Benchmark for TiAs2O7 (C2/c)

Volume
- calculated, r²SCAN+rVV10: 12.45 Å³/atom
- calculated, HSE06: 12.67 Å³/atom
- calculated, r²SCAN: 12.63 Å³/atom
- experiment: 12.46 Å³/atom (298 K, diffraction)